Ge1 Hf1 O8 Si1 Sn1 (space group I-4m2, no. 119)
functional: DFT (PBEsol)
formation energy: -2.27 eV/atom

Ta2NbP3 (space group P-62m)
functional: r2SCAN meta-GGA
formation energy: -1.04 eV/atom

Cu3 In1 O2 (space group R-3m, no. 166)
functional: DFT (PBE)
formation energy: -0.44 eV/atom

ordered In0.5Al0.5P0.5As0.5 (space group Pmn21, no. 31)
functional: LAK
remark: doubtful: it includes the strain energy of another functional's geometry
formation energy: -0.54 eV/atom

Rh1 Ru1 (space group R-3m, no. 166)
functional: DFT (PBE)
formation energy: 0.05 eV/atom

Co1 Ni1 Si4 (space group P4/nmm, no. 129)
functional: r2SCAN meta-GGA
remark: doubtful: it includes the strain energy of another functional's geometry
formation energy: -0.41 eV/atom

W3S5Se (space group Cm)
functional: PET-OMAD-S+D3(BJ) (machine-learned potential)
formation energy: -0.95 eV/atom

TaNbCN (space group R3m)
functional: DFT (PBE)
formation energy: -0.83 eV/atom

FeCoB2 (space group Amm2)
functional: DFT (PBE)
formation energy: -0.37 eV/atom

ordered SnSi1.5Ge1.5C (space group R3m, no. 160)
functional: DFT-LDA
remark: doubtful: it includes the strain energy of another functional's geometry
formation energy: 0.49 eV/atom

NaSbO2 (space group C2/c)
functional: MACE-MPA-0 (machine-learned potential)
formation energy: -1.65 eV/atom

WMoS2Te2 (space group Cm), sheet, 1 layer
functional: rev-vdW-DF2
formation energy: -0.48 eV/atom

ordered Al0.5Ga0.5Sb (space group Cm, no. 8)
functional: DFT (PBEsol)
formation energy: -0.10 eV/atom

ordered SrAl0.75Ga0.25SiH (space group P3m1, no. 156)
functional: r2SCAN meta-GGA
formation energy: -0.52 eV/atom

Pt1 Se1 Te1 (space group P3m1, no. 156)
functional: DFT (PBE)
formation energy: -0.37 eV/atom

ordered GaAs0.5Sb0.5 (space group Pmc21, no. 26)
functional: DFT (PBE)
formation energy: -0.22 eV/atom

Ag6LiInS4 (space group I222)
functional: DFT (PBEsol)
formation energy: -0.20 eV/atom

ordered In0.2Ga0.8P0.6As0.4 (space group Cm, no. 8)
functional: PET-OMAD-S (machine-learned potential)
formation energy: -0.32 eV/atom

CdHgGa2Al2Te8 (space group C2)
functional: DFT (PBEsol)
formation energy: -0.34 eV/atom

Ba3 O9 Sr1 Ta2 (space group P-3m1, no. 164)
functional: r2SCAN meta-GGA
formation energy: -3.31 eV/atom

Ge2 Sc2 Se5 (space group P-3m1, no. 164)
functional: DFT-LDA
remark: doubtful: it includes the strain energy of another functional's geometry
formation energy: -1.00 eV/atom

Al2 N6 Sc3 Y1 (space group Pmm2, no. 25)
functional: DFT (PBEsol)
formation energy: -1.66 eV/atom

antifluorite K2ReCl6 (space group Fm-3m)
functional: DFT (PBE)
remark: not the ground state
formation energy: -1.33 eV/atom
expt.: formation enthalpy -1333 kJ/mol (solution thermochemistry)

Hf1 O4 W1 (space group Cmmm, no. 65)
functional: DFT (PBEsol)
formation energy: -2.60 eV/atom